{"compound": "Al3PAs2", "space_group": "Imm2, orthorhombic", "system": "on the lattice of Ga3PAs2", "method": "HSE06", "computed smallest direct gap [eV]": 2.257}
{"compound": "TiSn2SiO8", "space_group": "P3m1, trigonal", "method": "AM05", "computed smallest direct gap [eV]": 3.067}
{"compound": "ScIn3N4", "space_group": "Cm, monoclinic", "system": "on the lattice of In3GaN4", "method": "HSE06", "computed smallest direct gap [eV]": 2.003}
{"compound": "wurtzite InN", "space_group": "P63mc, hexagonal", "method": "HSE06", "computed smallest direct gap [eV]": 0.590, "experiment": "band gap 0.7 eV (approximate)"}
{"compound": "Ge3SiO8", "space_group": "P2/m, monoclinic", "system": "+2.4% biaxial strain in the (010) plane, other dimensions held", "method": "PBE+D3(BJ)", "computed smallest direct gap [eV]": 1.686}
{"compound": "wurtzite GaAs", "method": "LDA", "computed smallest direct gap [eV]": 0.459, "experiment": "GaAs (cubic, F-43m): band gap 1.42 eV (direct)"}
{"compound": "WMoSe3Te", "system": "freestanding sheet, +1.5% uniaxial strain in its plane, at right angles to a shortest lattice vector, other dimensions held", "method": "RPBE", "computed smallest direct gap [eV]": 1.245}
{"compound": "MgBeZn2S4", "space_group": "R3m, rhombohedral", "system": "+2.4% uniaxial strain along [1-100]", "method": "HSE06", "computed smallest direct gap [eV]": 3.886}
{"compound": "Al2TaNbO8", "space_group": "Cm, monoclinic", "system": "+0.75% biaxial strain in the (001) plane", "method": "HSE06@PBE", "computed smallest direct gap [eV]": 5.827}
{"compound": "HfPtSi", "space_group": "F-43m, cubic", "system": "+1% biaxial strain in the (110) plane", "method": "GW (G0W0 from PBE)", "computed smallest direct gap [eV]": 2.257}
{"compound": "rock-salt NaBr", "system": "+1.5% biaxial strain in the (111) plane, other dimensions held", "method": "GW (G0W0 from PBE)", "computed smallest direct gap [eV]": 6.373, "experiment": "unstrained NaBr (Fm-3m): band gap 7.1 eV"}
{"compound": "LiSbO2", "space_group": "P4mm, tetragonal", "method": "PBE", "computed smallest direct gap [eV]": 1.580}